formula	symmetry	system	functional	result	lab value
RbInI4O12	C2	+1% biaxial strain in the (001) plane, other dimensions held	M06-HF	computed smallest direct gap 11.08 eV	-
Ge1 O4 Ti1	P2₁/c	-	HSEsol	computed smallest direct gap 3.078 eV	-
lutetium tin lead oxide Lu₄Sn₃PbO₁₄	R-3m	-	hybrid DFT (HSE06)	computed smallest direct gap 3.593 eV	-
monoclinic Ag₂CO₃	-	-1% uniaxial strain along [001]	MGGAC	computed smallest direct gap 1.687 eV	-
O12 Pb2 W2 Y2 Zn1	R-3	+1% biaxial strain in the (0001) plane, other dimensions held	DFT-PBEsol	computed smallest direct gap 2.505 eV	-
Ag1 Ba2 O6 Sb1	I4/m	-2.4% uniaxial strain along [001]	BLYP+D3(BJ)	computed smallest direct gap 0.888 eV	-
C₂₈H₁₂F₄N₄O₂S₂	P-1	at 3 GPa	DFT (LDA)	computed smallest direct gap 0.307 eV	-
Hf1 S6 Se2 Zr3	P3m1	-	hybrid DFT (HSE06)	computed smallest direct gap 1.423 eV; hole effective mass (harmonic mean over directions) 0.277 m₀; median photon energy hν for optical transitions 5.033 eV	-
C₂H₈CdN₂O₄Te₂	P2₁/c	at 8 GPa	revM11	computed smallest direct gap 8.107 eV	-
BaMgLa2O5	Immm	-	hybrid DFT (HSE06)	computed smallest direct gap 4.305 eV	-
C4H8I4Sn	P-421c	+1.5% biaxial strain in the (110) plane, other dimensions held	DD-r2SCANH	computed smallest direct gap 5.679 eV	-
Al2 B2 Ba1 O7	Cmcm	-	HSEsol	computed smallest direct gap 6.998 eV	Al2 B2 Ba1 O7 (R32): optical gap 6.19 eV
Ga6PAs5	Cm	-	HSE06@PBE	computed smallest direct gap 1.448 eV	-
titanium platinum sulfide TiPt₂S₆	R-3	at 1.5 GPa	B3PW91	computed smallest direct gap 2.078 eV	-
TiTcPtAl intermetallic	F-43m	-	hybrid DFT (HSE06)	computed smallest direct gap 0.725 eV	-
strontium zirconium tin oxide Sr₂ZrSnO₆	P4/mmm	-	DD-PBE0	computed smallest direct gap 5.304 eV; median photon energy hν for optical transitions 11.02 eV	-
post-perovskite MgGeO₃	-	-0.5% biaxial strain in the (001) plane	DFT-PBEsol	computed smallest direct gap 2.809 eV	unstrained MgGeO3 (Pbca): optical gap 5.68 eV (polycrystal, 295 K, diffuse reflectance)
C₈H₂₄In₂N₂	P2₁/c	-	r2SCAN+D3(BJ)	computed smallest direct gap 4.788 eV	-
C3 Ge4 Si1	Pmm2	-	r2SCANh	computed smallest direct gap 1.267 eV	-
AgCNS	C2/c	+2.25% shear strain between [100] and [010]	GW (G₀W₀@r2SCAN)	computed smallest direct gap 4.084 eV	-
GeI3F	Pnma	at 4.5 GPa	HSE06+D3(BJ)	computed smallest direct gap 2.662 eV; hole effective mass (harmonic mean over directions) 0.642 m₀	-
orthorhombic-I HfO2	Pbca	+2% uniaxial strain along [100], other dimensions held	hybrid DFT (HSE06)	computed smallest direct gap 6.042 eV	unstrained HfO2 (phase not stated): smallest direct gap 5.9 eV
Sr3SiO	Pnma	-	DFT (r2SCAN)	computed smallest direct gap 0.592 eV	optical gap 0.84 eV (from a Tauc plot for a direct gap, at room temperature, by diffuse reflectance, on a pressed powder)
calcium niobium selenide CaNb₂Se₆	C2/m	-	PBEsol0	computed smallest direct gap 1.871 eV	-
rubidium silver copper telluride Rb₂AgCuTe₂	P-6m2	-	PBEsol+D3(BJ)+SOC	computed smallest direct gap 0.146 eV	-
C₁₀H₁₀I₄N₂Zn	P2₁/c	-	CAM-B3LYP	computed smallest direct gap 4.850 eV	-
indium gallium aluminum antimonide In₂Ga₂AlSb₅	C222₁	-0.5% biaxial strain in the (001) plane	hybrid DFT (HSE06)	computed smallest direct gap 0.764 eV	-
C₁₀H₁₅N₃O₈	P1	at 4 GPa	DD-RSH-CAM	computed smallest direct gap 7.653 eV	-
GaN	R3m	-	DFT (r2SCAN)	computed smallest direct gap 2.193 eV	GaN (hexagonal, P63mc): band gap 3.36 eV (300 K)
orpiment (As₂S₃)	-	-2% biaxial strain in the (010) plane	r2SCAN0	computed smallest direct gap 3.791 eV	unstrained As2S3 (phase not stated): smallest direct gap 2.9 eV (single crystal, 10 K, strong direct-transition edge, optical absorption)
Na2H11PO8	Pmn21	+1.5% uniaxial strain along [100]	HSE06+D3(BJ)	computed smallest direct gap 7.210 eV	-
fergusonite LuNbO₄	C2/c	-	WC	computed smallest direct gap 3.608 eV	-